First-principles data

At the LDA level, Y2Ir2Al (Immm, no. 71) shows a heat of formation of -0.93 eV per atom.
At the r2SCAN level, Ti5CO2N2 (R-3m, no. 166) shows a heat of formation of -2.01 eV per atom.
At the HSE06+D3 level, InGeSe (R-3m, no. 166) shows a heat of formation of -0.39 eV per atom.
According to HSE06, K2SO4 (Pnma) has a heat of formation of -1.94 eV per atom. Experiment gives it a formation enthalpy of -1437.8 kJ/mol, or -2.1288 eV/atom (arcanite, 298 K).
According to HSEsol, Ga16Te8Se31S (Cm, no. 8) has a heat of formation of -0.51 eV per atom.
According to r2SCAN+rVV10, Zr3SnC (Pm-3m, no. 221) has a heat of formation of -0.64 eV per atom.
At the r2SCAN+rVV10 level, PbMg8Zn3Te12 (P1, no. 1) shows a heat of formation of -0.81 eV per atom.
At the HSE06 level, BiO2 (C2/c) shows a heat of formation of -0.90 eV per atom.
At the r2SCAN+rVV10 level, BaInBi (P3m1) shows a heat of formation of -0.77 eV per atom.
At the r2SCAN+rVV10 level, Ni2GeSi (P2_1/m, no. 11) shows a heat of formation of -0.38 eV per atom.
According to r2SCAN+rVV10, LiYS2 (R-3m) has a heat of formation of -2.14 eV per atom.
According to r2SCAN+rVV10, Mg2In2Se5 (P-3m1, no. 164) has a heat of formation of -1.03 eV per atom.
At the r2SCAN+rVV10 level, Zr2TaTe6 (C2/m, no. 12) shows a heat of formation of -0.81 eV per atom.
According to r2SCAN+U, Mg3VO4 (P2/c, no. 13) has a heat of formation of -2.81 eV per atom.
According to r2SCAN+rVV10, CdC6H6O6N2·5H2O (C2/c, no. 15) has a heat of formation of -0.87 eV per atom.
At the r2SCAN level, LaIn5 (Immm, no. 71) shows a heat of formation of -0.39 eV per atom.
According to r2SCAN, Ca2Rh4PtB4 (Fmmm, no. 69) has a heat of formation of -0.73 eV per atom.
According to r2SCAN+rVV10, CaMgBi2 (P4/nmm) has a heat of formation of -0.64 eV per atom.
At the HSE06 level, SrSiO3 (Pm-3m, no. 221) shows a heat of formation of -2.82 eV per atom. In experiments on SrSiO3 (C2/c), the formation enthalpy is -371.2 kcal/mol (single crystal, 298 K).
According to r2SCANh, Mg18Hg17SnS36 (C2, no. 5) has a heat of formation of -0.94 eV per atom.
At the r2SCAN+rVV10 level, Na5TlF8 (Immm) shows a heat of formation of -2.67 eV per atom.
According to r2SCAN, Zr2PtSi2 (Immm, no. 71) has a heat of formation of -1.10 eV per atom.
According to PBE0, Zr7W(P2O7)8 (P-1, no. 2) has a heat of formation of -2.71 eV per atom.
According to HSE06, thortveitite (Sc2Si2O7) has a heat of formation of -3.33 eV per atom.
According to r2SCAN+rVV10, Co2Se2ICl (Pmm2) has a heat of formation of -0.41 eV per atom.
At the r2SCAN level, Y5Pb3 (P6_3/mcm, no. 193) shows a heat of formation of -0.74 eV per atom. As measured, Y5Pb3 (P63/mcm) has a formation enthalpy of -518.4 kJ/mol (high-temperature direct synthesis calorimetry).
At the HSE06 level, Li16Fe8B7CO32 (C2, no. 5) shows a heat of formation of -2.11 eV per atom.
According to r2SCAN, Fe6AlSi (P4/mmm, no. 123) has a heat of formation of -0.18 eV per atom.
According to r2SCAN+rVV10, TlBi2Se4 (R-3m, no. 166) has a heat of formation of -0.38 eV per atom.
According to r2SCAN+rVV10, Ge5As2Te8 (P-3m1, no. 164) has a heat of formation of -0.01 eV per atom.
According to r2SCAN, InGa2AlO6 (Pna2_1, no. 33) has a heat of formation of -2.30 eV per atom.
According to r2SCAN+rVV10, Cd2In2S5 (R3m, no. 160) has a heat of formation of -0.71 eV per atom.